Simulation summary

When B1 In3 N2 P2 (#156) is calculated with DFT (r2SCAN), the formation energy from the elements is 0.0 eV/atom.
We ran DFT (r2SCAN) on Ag2 Cd1 Ge1 Se4 (#82) and found that its formation energy from the elements is -0.4 eV/atom.
We ran r2SCAN+rVV10 on Cu1 Hf1 Mo1 Zr1 (#216) and found that its formation energy from the elements is -0.1 eV/atom.
We ran SevenNet-0 (machine-learned potential) on cesium nitrate (CsNO3) (#160) and found that its formation energy from the elements is -1.1 eV/atom. Experiment gives CsNO3 (P31) a formation enthalpy of -506.1 kJ/mol (298.15 K, National Bureau of Standards evaluation of thermochemical measurements).
When Ga2 Hf1 Sc1 Ta2 (#74) is calculated with PET-OMat-S (machine-learned potential), the formation energy from the elements is -0.3 eV/atom.
We ran r2SCAN+D3(BJ) on Se6 Sn2 Ti1 (#148) (remark: doubtful: it relaxed to a cell whose proportions differ from the given one's by over 8%) and found that its formation energy from the elements is -0.7 eV/atom.
We ran MACE-MPA-0 (machine-learned potential) on Mg1 O4 Sr1 (#5) and found that its formation energy from the elements is -1.8 eV/atom.
We ran DFT (PBEsol) on Ca2 Ge1 Se4 (#40) and found that its formation energy from the elements is -1.2 eV/atom.
We ran DFT (LDA) on Pb3 S2 Se1 (#63) (remark: doubtful: it includes the strain energy of another functional's geometry) and found that its formation energy from the elements is -0.6 eV/atom.
We ran DFT (PBEsol) on NaTaN2 (I-42d) and found that its formation energy from the elements is -1.0 eV/atom.
When Al1 Cu2 Ga1 S3 Se1 (#1) is calculated with DFT (PBEsol), the formation energy from the elements is -0.7 eV/atom.
When As1 Ba1 Bi1 O1 Sr3 (#107) is calculated with DFT (PBEsol), the formation energy from the elements is -1.6 eV/atom.
When Nb1 Pd2 V1 (#123) is calculated with rMS-RPBEl, the formation energy from the elements is -0.3 eV/atom.
We ran optPBE-vdW on Al1 Cs1 Te2 (#15) and found that its formation energy from the elements is -0.9 eV/atom.
When C1 N1 Ta2 Zr2 (#156) is calculated with hybrid DFT (HSE06), the formation energy from the elements is -0.9 eV/atom.
We ran AM05 on Sc2MgZn (P4/mmm) and found that its formation energy from the elements is -0.2 eV/atom.
We ran r2SCAN+rVV10+SOC on Sn3Pt2S8Se2 (P3m1) and found that its formation energy from the elements is -0.5 eV/atom.
We ran TM on Mo4 Nb3 (#160) (remark: doubtful: it includes the strain energy of another functional's geometry) and found that its formation energy from the elements is -0.1 eV/atom.
We ran SCAN+rVV10 on CuNbF6 (Fm-3m) and found that its formation energy from the elements is -2.8 eV/atom.
We ran DFT (PBEsol) on C2 O4 Rb1 S2 Sc1 (#2) and found that its formation energy from the elements is -1.6 eV/atom.
When Ge3 Mo2 Si1 (#5) is calculated with SCAN (remark: doubtful: it includes the strain energy of another functional's geometry), the formation energy from the elements is -0.1 eV/atom.
When Ca6 Hf1 O8 (#225) is calculated with hybrid DFT (HSE06), the formation energy from the elements is -3.2 eV/atom.
When Bi2 S1 Sn2 Te4 (#164) is calculated with r2SCAN+rVV10, the formation energy from the elements is -0.3 eV/atom.
When Bi1 La1 O2 Te1 (#107) is calculated with DFT (r2SCAN), the formation energy from the elements is -2.1 eV/atom.
We ran DFT (LDA) on P1 Pd2 Si1 Sr1 (#107) and found that its formation energy from the elements is -0.9 eV/atom.
We ran DFT (LDA) on Cr1 Cu1 Te4 (#10) (remark: doubtful: it includes the strain energy of another functional's geometry) and found that its formation energy from the elements is 0.0 eV/atom.
When Ba1 In2 Mg2 Na1 (#164) is calculated with PET-OMat-S (machine-learned potential), the formation energy from the elements is -0.2 eV/atom.
When Ag1 Al4 Cu2 Ir1 (#35) is calculated with DFT (PBEsol), the formation energy from the elements is -0.3 eV/atom.
We ran DFT (r2SCAN) on C2 N2 Nb1 Ti3 (#25) and found that its formation energy from the elements is -0.9 eV/atom.
When Pd6Cu2AgZn3 (P-1) is calculated with hybrid DFT (HSE06), the formation energy from the elements is -0.4 eV/atom.
When Ca2 Li1 N1 S1 (#123) is calculated with r2SCAN+D3(BJ), the formation energy from the elements is -1.5 eV/atom.
We ran DFT (LDA) on Cu1 Mg3 Ni2 (#65) (remark: doubtful: it includes the strain energy of another functional's geometry) and found that its formation energy from the elements is -0.1 eV/atom.